First-principles data

monoclinic C4H9PO4S (Pc, No. 7)
functional: HSE06+D3(BJ)
theoretical minimum direct band gap: 5.433 eV
harmonic average of the effective mass of holes over crystal directions: 1.708 m_e

triclinic C5H7N11O6 (P-1, No. 2), pressure: 1 GPa
functional: DD-PBE0
theoretical minimum direct band gap: 4.483 eV

rhombohedral AlAuSe2 (R-3m, No. 166)
functional: HSE06 hybrid DFT
theoretical minimum direct band gap: 2.620 eV

rhombohedral lanthanum gallate
functional: mBJ
theoretical minimum direct band gap: 4.580 eV
expt.: LaGaO3 (orthorhombic perovskite, Pnma): band gap 4.4 eV

Hf3Si4C7 (R3m), on the lattice of Ti3Si4C7
functional: SOGGA
theoretical minimum direct band gap: 0.826 eV

orthorhombic Mg8SeTe7 (Pmm2, No. 25), uniaxial strain ∥ [010]: +4.5%
functional: r2SCAN0
theoretical minimum direct band gap: 3.852 eV

cubic BaSi2 (barium disilicide) (P4332, No. 212), ε_biax = +1.2% in the (001) plane
functional: evGW@r2SCAN
remark: doubtful
theoretical minimum direct band gap: 0.322 eV
expt.: BaSi2 (Pnma): smallest direct gap 1.39 eV (film, 500 nm, 295 K, direct absorption edge from photocurrent spectrum)

trigonal W3S2Se4 (P3m1, No. 156), uniaxial strain ∥ [11-20]: +1.5%
functional: rev-vdW-DF2
theoretical minimum direct band gap: 0.708 eV

W3S2Se2Te2 (P3m1), -3% biaxial strain in the (0001) plane
functional: HSE06+D3(BJ)
theoretical minimum direct band gap: 1.083 eV
strain-induced change in total energy: 32.60 meV per atom
half-trace of the in-plane stress tensor (compression negative): -9.168 GPa

tetragonal Cd2OTe (I-42d, No. 122), ε_biax = -0.75% in the (100) plane
functional: EV93
theoretical minimum direct band gap: 0.242 eV

triclinic Rb4SiO4 (rubidium orthosilicate) (P-1, No. 2), -3% [100] uniaxial strain, lateral dimensions fixed
functional: HSE06@PBE
theoretical minimum direct band gap: 4.553 eV

triclinic Cd2SiGeP3Bi (P1, No. 1)
functional: DFT-LDA
theoretical minimum direct band gap: 0.369 eV

Cd4STe3 (P3m1)
functional: HSE06 hybrid DFT
theoretical minimum direct band gap: 1.107 eV

cubic YNaRbCsCl6 (F-43m, No. 216), (001)-plane biaxial strain: -2.4%, cell clamped out of plane
functional: HSE06 hybrid DFT
theoretical minimum direct band gap: 6.506 eV

monoclinic VCsCl6 (C2/m, No. 12)
functional: MS-B86bl
remark: doubtful: it relaxed to a cell whose proportions differ from the given one's by over 8%
theoretical minimum direct band gap: 1.324 eV

orthorhombic CsPbBr3 (cesium lead bromide) (Cmcm, No. 63), uniaxial strain ∥ [100]: +1%
functional: revPBE0
theoretical minimum direct band gap: 4.493 eV